DFT results

| crystal | space group | case | experimental value | functional | remark | result |
|---|---|---|---|---|---|---|
| PtPdAuGa | P4mm | - | - | DFT-PBEsol | - | density of states within about 0.4 eV of the Fermi energy 0.275 states/eV per atom |
| Cs8Rb2KNaAs4 | Imm2 | - | - | DFT-PBEsol | - | mixing energy relative to Cs4RbKAs2 and Cs4RbNaAs2 in the P-6m2 structure -0.599 meV per atom |
| Ti2Co3Al | Cmmm | (100) slab, 6.2 Å thick layer | - | DFT-r2SCAN | doubtful | work function 4.51 eV |
| Rh5Cu | P4/mmm | (110) slab, 5.7 Å thick layer | - | DFT-r2SCAN | - | density of states within about 0.2 eV of the Fermi energy 1.697 states/eV per atom |
| Pt2Pd12CdAg | I4/mmm | - | - | MACE-MPA-0 (machine-learned potential) | - | Debye temperature from elastic wave velocities 265.4 K |
| MgZr2Au3 | P4/mmm | (101) slab, 11.9 Å thick layer | - | DFT (LDA) | doubtful: it includes the strain energy of another functional's geometry | γ_surf 2.00 J m-2 |
| hexagonal YH3O3 | P63/m | (10-10) slab, 10.8 Å thick layer | - | DFT (LDA) | doubtful: the cell isn't fully relaxed | ionization energy 5.84 eV |
| Fe3Si4 | C2/m | (001) slab, 4.4 Å thick layer | - | DFT-PBEsol | - | average distance from each atom to its closest neighbor 2.269 Å; height difference between the highest and lowest nuclei in the film 2.938 Å; shortest interatomic distance 2.243 Å |
| α-SnO | P4/nmm | point defect P_Sn, 1 of 16 replaced | - | r2SCAN+rVV10 | - | a-axis length 3.790 Å; c lattice constant 4.701 Å; average of the 4 shortest interatomic distances from the doping site 1.952 Å; volume change per atom -1.546 % |
| InGaPSb | I212121 | neutral Ga-on-Sb antisite, 32-atom cell, from the pure elements | - | PET-MAD-S 1.6+D3(BJ) (machine-learned potential) | - | E_f 1.28 eV |
| MgSc2Ir | P4/mmm | (110) surface, 4.4 Å film | - | TM | - | density of states within about 0.2 eV of the Fermi energy 0.978 states/eV per atom |
| Hf3Zr3In8 | Amm2 | - | - | vdW-DF3-opt1 | - | density of states within about 0.4 eV of the Fermi energy 0.675 states/eV per atom |
| Ga2Al3AsSb4 | Cm | - | - | DFT-r2SCAN | - | formation energy per atom -0.29 eV/atom |
| Sc7AlN8 | P2/m | point defect O_N (site 3 of 4), 1 of 16 replaced | - | vdW-DF2 | doubtful: it includes the strain energy of another functional's geometry | substitution energy E_sub -3.39 eV |
| Cd2HgZn3S6 | Pm | - | - | DFT (LDA) | - | calculated widest gap in the density of states around EF 0.831 eV; calculated HOMO-LUMO gap 0.831 eV |
| Bi5SbS3Te6 | - | 2D form | - | DFT-HSE06 | - | calculated widest gap in the density of states around EF 1.128 eV; calculated HOMO-LUMO gap 1.128 eV |
| Hf4NiSi | P4/mcc | point defect Si_Ni^×, 24-atom cell, μi = μi(pure element) | - | DFT-HSE06 | doubtful: it includes the strain energy of another functional's geometry | E_f -1.47 eV |
| AsSeCl | P3m1 | 2D form, 2 ML | - | HSE06+D3(BJ) | doubtful | EA 3.86 eV |
| Mn2Ni4Zn3 | C2/m | (001) slab, 22.1 Å thick layer | - | HISS | doubtful | work function 3.98 eV |
| Co2Ni2GeSi3 | Fmm2 | (110) slab, 8.8 Å thick layer | - | DFT-HSE06 | doubtful: it includes the strain energy of another functional's geometry | γ_surf 1.07 J m-2 |
| LaNi3Cu2 | P6/mmm | point defect La_i^×, supercell of 36 atoms | - | DFT-r2SCAN | - | density of states within about 0.4 eV of the Fermi energy 0.548 states/eV per atom |
| Ca4FeO5 | I4/m | (001) surface, 9.4 Å film | - | DFT-HSE06 | - | EA 0.96 eV |
| alpha-CuI2O6 | - | point defect S_O (site 3 of 6), 1 of 24 replaced | - | DFT-PBEsol | - | substitution energy E_sub 1.98 eV |
| Al2SiSe | I-42d | - | - | DFT-HSE06 | - | arithmetic mean of the Voigt and Reuss shear moduli 35.85 GPa; E_Hill 90.97 GPa; single-crystal elastic constant C11 96.65 GPa; single-crystal elastic constant C12 51.59 GPa; single-crystal elastic constant C13 47.67 GPa; single-crystal elastic constant C33 102.8 GPa |
| Ni2AlSi2Ge | P21 | - | - | DFT-r2SCAN | - | formation energy per atom -0.36 eV/atom |
| CsBiO2 | C2/c | Pb substituting for Bi, 1 in 8 | - | DFT-r2SCAN | - | calculated widest gap in the density of states around EF 2.125 eV; calculated HOMO-LUMO gap 0.549 eV |
| Ti3Sb | Pm-3m | (111) slab, 11.8 Å thick layer | - | DFT (LDA) | - | work function 4.35 eV |
| LaIr2Zn2B | P4/mmm | - | - | r2SCAN+D3(BJ) | - | density of states within about 0.4 eV of the Fermi energy 0.261 states/eV per atom |
| La2Ni3AuAs4 | P-4m2 | point defect H_i^×, 30-atom cell, μi = μi(pure element) | - | DFT-HSE06 | doubtful: it includes the strain energy of another functional's geometry | E_f 0.47 eV |
| WMoS4 | Cmm2 | 2D form, 4 ML | WMoS4 (alloy, P63/mmc): optical gap = 1.87 eV (1 layer, reflectance contrast at room temperature) | BEEF-vdW | - | calculated band gap 1.11 eV |
| Y2Rh3Au | R-3m | point defect Y_Rh^×, 24-atom cell, μi = μi(pure element) | - | PET-OMAD-S (machine-learned potential) | - | E_f 1.24 eV |
| RbSnCl3 | P21/m | - | - | DFT-PBEsol | - | atomic volume 32.2 Å³/atom |